SnSSe (space group P21/m), sheet, 3 layers
functional: HSE06@PBE
calculated minimum direct band gap: 1.576 eV

MnFeCo2 (space group P4/mmm)
functional: PBE
magnetic moment per atom: 2.22 μB per atom

NaKCl2 (space group R-3m), neutral K vacancy (V(K)), vs. pure elements, 28 atoms/cell
functional: PBE
formation enthalpy: 4.96 eV

TaNbCN (space group P3m1), neutral C-on-N antisite, 36-atom cell, from the pure elements
functional: PET-OMat-S (machine-learned potential)
formation enthalpy: 0.93 eV

CuPt-ordered InGaSb2 (space group R3m), (11-20) surface, 4.5 Å film
functional: r2SCAN
calculated band gap E_g: 1.27 eV
expt.: bulk Ga0.5In0.5Sb (alloy, F-43m): band gap 0.43 eV

KSbS2 (space group C2/c)
functional: HSE06
calculated band gap E_g: 2.18 eV
expt.: band gap 1.67 eV (polycrystal, 300 K, database entry flagged as not calculated)

YMn6Sn6 (Y166) (space group P6/mmm)
functional: TPSS
volume per atom: 17.3 Å^3/atom

Ta2NbRu3 (space group P4/mmm), neutral Ta vacancy (V(Ta)), periodic cell with 24 atoms
functional: PBEsol
average displacement of first-nearest-neighbor atoms away from the defect site: -0.020 angstrom
largest displacement of a host atom: 0.119 angstrom

Hf2SnSiO8 (space group I-4m2), vanadium-for-Hf substitution (4-fold site), 1 of 4 replaced
functional: r2SCAN
net magnetic moment of the simulation cell (spin only): 1 Bohr magnetons
maximum local spin moment: 1.112 Bohr magnetons

InGa3PBi2Sb (space group Cm)
functional: PBE
electronic density of states near the Fermi level (within about 0.4 eV): 0.129 states/eV per atom
mixing energy relative to InGa3PSb3 and InGa3PBi3 in the R3m structure: 4.565 meV atom⁻¹

(10-10)-oriented hexagonal PtSn surface, film thickness 14.3 Å
functional: r2SCAN
surface energy γ: 1.02 J m⁻²

SrCaCu10 (space group P6/mmm), neutral Cu vacancy (site 1 of 3), 36-atom cell, from the pure elements
functional: PBE
formation enthalpy: 0.81 eV

Sn2Si4C5Ge (space group Cm), Sb-for-Si substitution (Sb(Si)) (site 1 of 4), 1 of 12 replaced
functional: PBEsol+D3(BJ)
electronic density of states near the Fermi level (within about 0.4 eV): 0.115 states/eV per atom

InGaSbAs (space group P3m1)
functional: LDA
electronic density of states near the Fermi level (within about 0.2 eV): 0.124 states/eV per atom

Tl, (0001) film, about 14 Å thick, with Al for the outermost Tl
functional: LDA
electronic density of states near the Fermi level (within about 0.2 eV): 0.479 states/eV per atom

Ba6SiGeI4 (space group Fdd2), (010) surface, 10.7 Å film
functional: PW91
remark: doubtful: it includes the strain energy of another functional's geometry
surface energy γ: 0.30 J m⁻²